| Formula | Space group | System | Theory | Remark | Result | measured |
|---|---|---|---|---|---|---|
| 3R-CuAlO2(11-20) surface | - | 10.0 Å film | r²SCAN | - | E_surf 1.6 J m-2 | - |
| wurtzite InP | P63mc | Sb substituting for P, 1 in 18 | GGA-PBEsol | - | theoretical largest gap near EF 0.483 eV; theoretical electronic gap between occupied and empty levels 0.483 eV | InP (P63mc): band gap = 1.42 eV (nanostructure, 300 K, photoluminescence) |
| Nb2Fe | I4/mmm, No. 139 | - | PET-OMat-S (machine-learned potential) | - | frequency of the lowest Γ-point optical mode (negative values denote imaginary frequencies) 150.2 cm⁻¹ | - |
| TiTaNbRh | P4mm | - | r²SCAN | - | density of states within about 0.2 eV of the Fermi energy 0.642 states/eV per atom; mean magnitude of the group velocity on the Fermi surface 4.114 10⁵ m/s | - |
| NaScAs2O7 | C2, No. 5 | Sn substitutional on As, 16.7% Sn | r²SCAN | - | M_tot per cell 1 μB; largest atomic spin magnetic moment 0.744 μB | - |
| CsFe2P2 | I4/mmm, No. 139 | - | r²SCAN | - | density of states within about 0.4 eV of the Fermi energy 0.787 states/eV per atom | - |
| LiVF6(100) surface | C2/m, No. 12 | 11.3 Å film | LDA | - | E_vac − E_CBM 7.2 eV | - |
| Fe2Ni7 | P-31m, No. 162 | - | PET-OMat-S (machine-learned potential) | - | Voigt–Reuss–Hill shear modulus 89.92 GPa; modulus of elasticity (Hill average) 198.2 GPa; Poisson's ratio from the Hill-averaged bulk and shear moduli 0.102; polycrystalline longitudinal sound velocity 4.801 km/s; shear sound speed (polycrystalline) 3.196 km/s; elastic Debye temperature θD 468.5 K | - |
| PtNi2Cu3Al6 | I4mm | - | r²SCAN | - | stiffness matrix element C33 198.9 GPa; stiffness matrix element C44 111.5 GPa; Poisson's ratio from the Hill-averaged bulk and shear moduli 0.314 | - |
| Ca5Ag2Cd | Fmmm | Mg substituting for Ag, 1 in 8 | GGA-PBEsol | - | density of states within about 0.4 eV of the Fermi energy 0.750 states/eV per atom | - |
| YFe2BSi | I4mm, No. 107 | neutral Si on the B site, 25-atom cell | r2SCAN+rVV10 | - | density of states within about 0.4 eV of the Fermi energy 0.503 states/eV per atom; spin polarisation in the vicinity of the Fermi level 11.78 %; M_tot per cell 20.43 μB; largest atomic spin magnetic moment 2.201 μB | - |
| MgNiSi | Pnma | (110) surface, 10.1 Å film | r2SCAN+rVV10 | - | theoretical band-gap energy 0.0 eV | - |
| TaNbC | P3m1 | Sc substituting for Nb (site 4 of 5), 20% Sc | HSE06 | - | density of states within about 0.4 eV of the Fermi energy 0.325 states/eV per atom | - |
| Y3Co2Zn(110) surface | P4/mmm, No. 123 | 9.4 Å film | PBEsol+DMFT | - | maximum dynamically screened moment of a d shell in the paramagnetic state 0.333 μB; largest instantaneous d-shell magnetic moment 1.474 μB; QP mass enhancement 1.282 | - |
| Fe3Co2Pt | P-3m1, No. 164 | - | GGA-PBEsol | - | lattice parameter a 4.047 Å; c lattice constant 5.042 Å; density ρ 11.15 g/cc; average nearest-neighbour interatomic distance 2.437 Å; minimum nearest-neighbour distance 2.398 Å | - |
| HfZr4N(110) surface | P-1, No. 2 | 7.4 Å film | HSE03 | doubtful: it includes the strain energy of another functional's geometry | E_surf 1.9 J m-2 | - |